First-principles data

## chalcopyrite AgGaS2 [I-42d]
r2SCAN+rVV10 results
static ε<sub>r</sub>: 8.9
measured: static permittivity = 8.41 (average over crystal directions)

## orthorhombic Ba1 O5 Tm2 Zn1 [Pnma]
B3LYP results
static ε<sub>r</sub>: 20.5
measured: static permittivity = 16.1 (at 9.9 GHz)

## cubic double perovskite barium zinc tungstate
r2SCANh results
static ε<sub>r</sub>: 31.3
measured: static permittivity = 28.1 (ceramic, at 8 GHz, sintered at 1340 C)

## gadolinium orthoferrite (GdFeO3) [Pnma]
r2SCAN, with HSE06's ε∞ results
static ε<sub>r</sub>: 30.8

## fergusonite lanthanum orthoniobate
DFT (r2SCAN) results
remark: with the DFT code's ε∞
static ε<sub>r</sub>: 23.8
measured: static permittivity = 19.3 (powder, microwave dielectric measurement)

## chalcopyrite zinc tin diphosphide [I-42d]
DFT (PBE) results
static ε<sub>r</sub>: 15.0
measured: static permittivity = 10 (chalcopyrite, 300 K)

## α-caesium chloride [Pm-3m]
PBE0 results
static ε<sub>r</sub>: 9.0
measured: static permittivity = 7.2 (infrared reflectivity oscillator fit)

## trigonal catangasite (Ca<sub>3</sub>Ga<sub>3</sub>TaSi<sub>2</sub>O<sub>14</sub>) [P321]
DFT (r2SCAN) results
static ε<sub>r</sub>: 26.7
measured: static permittivity = 21.62 (along c, 295 K, free)

## scheelite-type calcium molybdenum oxide [I4<sub>1</sub>/a]
PBE0 results
static ε<sub>r</sub>: 11.1
measured: static permittivity = 9.5 (ceramic, microwave, sintered with Y2O3-Li2O aid at 775 C)

## hexagonal barium manganese trioxide (BaMnO<sub>3</sub>) [P6<sub>3</sub>mc]
r2SCAN+D3, with HSE06's ε∞ results
static ε<sub>r</sub>: 34.7

## spinel cadmium thiochromite
BLYP results
static ε<sub>r</sub>: 13.8
measured: static permittivity = 9.79 (spinel, 300 K)

## trirutile zinc tantalate
HSEsol results
static ε<sub>r</sub>: 35.4
measured: ZnTa2O6 (Pbcn): static permittivity = 38 (ceramic, microwave frequency)

## Sr2CuO2Cl2 [I4/mmm]
r2SCAN+U, with HSE06's ε∞ results
static ε<sub>r</sub>: 9.7
measured: static permittivity = 8.3 (quoted experimental value)

## ilmenite nickel titanium oxide [R-3]
RPBE results
static ε<sub>r</sub>: 24.5
measured: static permittivity = 17.8 (ceramic, microwave frequency (GHz))

## 8H hexagonal perovskite LiBa<sub>4</sub>Ta<sub>3</sub>O<sub>12</sub>
DFT-LDA results
static ε<sub>r</sub>: 35.7
measured: LiBa4Ta3O12 (8H): static permittivity = 28 (polycrystal, 298 K)

## wakefieldite (yttrium vanadate)
PBE+U results
static ε<sub>r</sub>: 12.6
measured: static permittivity = 11.03 (polycrystal, microwave TE01δ resonator)

## monazite lanthanum orthophosphate
HSE06+D3 results
static ε<sub>r</sub>: 11.3
measured: static permittivity = 11.1 (ceramic, at microwave frequency)

## monoclinic Ca2 H2 Mg5 O24 Si8 [C2/m]
DFT (PBEsol) results
static ε<sub>r</sub>: 7.0
measured: static permittivity = 7.6 (tremolite)

## rock-salt strontia [Fm-3m]
HSE06+D3 results
static ε<sub>r</sub>: 15.6
measured: static permittivity = 13.3 (273 K, at 2 MHz)

## NaCl-type strontium sulphide
HSEsol results
static ε<sub>r</sub>: 10.4
measured: static permittivity = 9.4

## corundum-type Mg4Ta2O9 [P-3c1]
revPBE results
static ε<sub>r</sub>: 13.8
measured: static permittivity = 11.5 (ceramic, at microwave frequency)

## B1 barium monoselenide
r2SCAN+D4 results
static ε<sub>r</sub>: 12.1
measured: static permittivity = 10.7

## monoclinic Ca1 Cu1 O7 P2 [P2<sub>1</sub>/c]
B3LYP results
static ε<sub>r</sub>: 7.9
measured: static permittivity = 9.8 (monoclinic, ceramic, LCR meter)

## monoclinic zinc tungsten oxide (ZnWO<sub>4</sub>) [P2/c]
HSE06+D3 results
static ε<sub>r</sub>: 17.0
measured: static permittivity = 15 (microwave permittivity)